## Hf2TiMoN2 (Amm2), (010) surface, 7.5 Å film
HSE results
work function Φ: 3.72 eV

## antiperovskite Co4N
GGA-PBEsol results
density of states N(E) averaged over approximately E_F ± 0.4 eV: 1.204 states/eV per atom
spin polarization near E_F: -70.62 %
largest atomic spin magnetic moment: 1.929 μB
experiment: Co4N (Pm-3m): ordered moment 1.43 μB (film, for Co, 300 K, XMCD)

## palmierite-type Sr3V2O8, Ga_V defect, substitution level 1/4
r²SCAN results
a: 5.564 Å
unit cell dimension c: 20.48 Å
⟨d⟩ from the doped site to its 4 NNs: 1.827 Å
relative change in volume per atom: 0.144 %

## Ba2Pt3Ga (Pmm2, orthorhombic), Ge_Ga defect, substitution level 1/4
HSE results
energy of substitution: 0.01 eV